Calculated properties

At the GGA-PBEsol level, Co5Mo2Ni4W (space group Pmm2) (pressure: 4 GPa) shows a volume per atom of 11.1 Å^3/atom.
According to BEEF-vdW, CaLaTe4Y2 (space group P2/m) has an enthalpy of formation of -1.43 eV per atom.
According to r²SCAN, CuO7S2 (space group P-1) has a maximum spin magnetic moment on a single atom of 0.736 Bohr magnetons.
According to PET-OMat-S (machine-learned potential), CoFe3Mn (space group I4mm) has a lowest optical-branch frequency at the BZ center (negative for an imaginary mode) of 162.1 cm⁻¹.
At the revTPSS level, A15 Ti3Ir (space group Pm-3n) (+1.5% uniaxial strain along [110]) (remark: doubtful: the cells may differ in a second way, such as a distortion that only some of them made, so their differences needn't come from the stated change) shows an electronic density of states near the Fermi level (within about 0.2 eV) of 1.210 states/eV per atom.
According to PET-OMat-S+D3(BJ) (machine-learned potential), C18H12N2O2 (space group C2) (pressure: 4 GPa) (remark: without LO-TO splitting) has a maximum zone-center phonon frequency (no LO-TO splitting) of 3209 cm⁻¹.
According to HSE03, Cl3CoCs (space group P6_3/mmc) (+0.75% isotropic strain within the (0001) plane) has a calculated energy band gap of 2.91 eV.
At the SevenNet-0 (machine-learned potential) level, AgAu2Bi2In (space group P-4m2) shows a lowest optical-branch frequency at the BZ center (negative for an imaginary mode) of 22.67 cm⁻¹.
According to r²SCANh, CdHg3Zn4Se8 (space group P3m1) has a volume per atom of 25.8 Å^3/atom.
According to r²SCAN, Ruddlesden–Popper O7Ru2Sr3 (space group I4/mmm) (-0.8% isotropic strain within the (001) plane) has a lattice parameter a of 3.913 Å, a unit cell dimension c of 20.44 Å, a density of 6.122 g/cm^3, a ⟨dNN⟩ of 2.118 Å, a minimum distance from O to its nearest neighbors of 1.957 Å and a maximum first-shell bond length around oxygen of 2.005 Å. In the lab, unstrained O7Ru2Sr3 (I4/mmm) shows a = 3.89, c = 20.552 Å (diffraction).
According to GGA-PBEsol, AsGe2Mg2P3 (space group C2) has a volume per atom of 22.6 Å^3/atom.
According to GAM, CrO6PbSnSr (space group F-43m) has a spin polarization P close to the Fermi level of 100 % and a maximum spin magnetic moment on a single atom of 2.286 Bohr magnetons.